Simulation summary

| Compound | Space group | Case | Functional | Remark | Result | lab value |
|---|---|---|---|---|---|---|
| orthorhombic palladium monogermanide | - | uniaxial strain ε = -1% along [100] | PBE | - | average DOS within approximately ±0.2 eV of the Fermi level 0.278 states/eV per atom; E$_{strained}$ − E$_{unstrained}$ 0.217 meV per atom; uniaxial stress (tension positive) -0.657 GPa | - |
| Hf2Zr2SnSe10 | R-3m | - | LDA | doubtful: it includes the strain energy of another functional's geometry | E$_{f}$ -0.93 eV/atom | - |
| NbPBr | #187 | - | r2SCAN | doubtful: it includes the strain energy of another functional's geometry | E$_{f}$ -0.42 eV/atom | - |
| ordered ZnS$_{0.5}$Se$_{0.5}$ | #166 | - | PBE | - | average DOS within approximately ±0.2 eV of the Fermi level 0.189 states/eV per atom | - |
| B2 lithium auride | - | - | LDA | - | average DOS within approximately ±0.2 eV of the Fermi level 0.255 states/eV per atom; average Fermi velocity 10.71 10⁵ m/s | - |
| ordered Cd$_{0.25}$Zn$_{0.75}$O | #8 | - | PBEsol+D3 | - | theoretical E$_{g}$ (direct) 0.407 eV | Cd0.25Zn0.75O (alloy, P63mc): band gap = 2.46 eV (film, near-band-edge luminescence) |
| zirconium aluminum carbide (Zr$_{3}$Al$_{3}$C$_{5}$) | #194 | biaxially strained by +2% in the (0001) plane | LDA | - | average DOS within approximately ±0.4 eV of the Fermi level 0.101 states/eV per atom | - |
| rubidium | #229 | - | PBEsol | - | unit cell dimension a 5.572 angstrom; ρ$_{calc}$ 1.641 g/cm3; average distance from each atom to its closest neighbor 4.825 angstrom | a = 5.7 Å (bcc), density = 1532 kg/m³ (bcc, 293 K) |
| ordered ZnS$_{0.5}$Se$_{0.25}$Te$_{0.25}$ | #1 | P1 configuration, 54% heteroatomic pairs | PET-OMat-S (machine-learned potential) | - | energy relative to the ordered Cm structure 0.180 meV per atom | - |
| C15b MgCu$_{4}$Sn | - | uniaxial strain ε = +2% along [110] | r2SCAN | - | ρ$_{calc}$ 7.640 g/cm3; average distance from each atom to its closest neighbor 2.598 angstrom; min. Sn–1NN distance 2.875 angstrom; longest Sn–neighbour distance in the first coordination sphere 3.053 angstrom; average transverse strain -0.474 % | - |
| ZrHfCl6 | P-31m | - | optB88-vdW | - | V/N 25.9 Å^3/atom | - |
| Ge$_{5}$C | #119 | - | vdW-DF-cx | - | average DOS within approximately ±0.2 eV of the Fermi level 0.104 states/eV per atom | - |
| L10 CoPt | #123 | - | MACE-MPA-0 (machine-learned potential) | - | G$_{H}$ 111.9 GPa; VRH Young's modulus 290.0 GPa; C$_{11}$ 439.6 GPa; C$_{12}$ 111.0 GPa; C$_{13}$ 183.7 GPa; C$_{33}$ 307.8 GPa | CoPt (phase not stated): Young's modulus = 196.13 GPa (tempered after quenching, partly ordered) |
| ordered Ge$_{0.25}$Si$_{0.75}$ | #10 | - | Tersoff (force field) | - | V/N 20.6 Å^3/atom | - |
| cobalt nickel silicide (CoNi$_{3}$Si$_{2}$) | #164 | - | PBE | - | average DOS within approximately ±0.2 eV of the Fermi level 0.562 states/eV per atom | - |
| HgZn3S3Se | P3m1 | - | LDA | doubtful: it includes the strain energy of another functional's geometry | E$_{f}$ -0.64 eV/atom | - |
| GeSc2Te4 | I-4m2 | - | GLLB-SC | - | theoretical band-gap energy 0.92 eV | - |
| gallium aluminum phosphide (GaAl$_{2}$P$_{3}$) | #119 | - | PBE | doubtful: it includes the strain energy of another functional's geometry | energy relative to the ordered C222 structure -0.294 meV per atom | - |
| ZrTi3Si4 | Pm | - | RPBE | - | E$_{f}$ -0.78 eV/atom | - |
| ordered In$_{0.5}$Ga$_{0.5}$S | - | sheet, lattice parameters set to InGaSe$_{2}$ values | HSEsol | - | theoretical E$_{g}$ (direct) 1.950 eV | - |
| ordered CdS$_{0.4}$Se$_{0.2}$Te$_{0.4}$ | #160 | biaxially strained by +2% in the (0001) plane | PBEsol | - | E$_{strained}$ − E$_{unstrained}$ 5.199 meV per atom; average in-plane stress (tensile positive) 1.561 GPa | - |
| palladium germanide (Pd$_{2}$Ge) | #194 | - | rev-vdW-DF2 | - | V/N 15.4 Å^3/atom | - |
| Nb$_{4}$C$_{3}$Si | #194 | - | r2SCAN | - | V/N 12.6 Å^3/atom | - |
| indium gallium oxide (InGaO$_{3}$) | #8 | biaxially strained by +3% in the (100) plane | PBE | - | E$_{strained}$ − E$_{unstrained}$ 10.65 meV per atom; average in-plane stress (tensile positive) 4.298 GPa | - |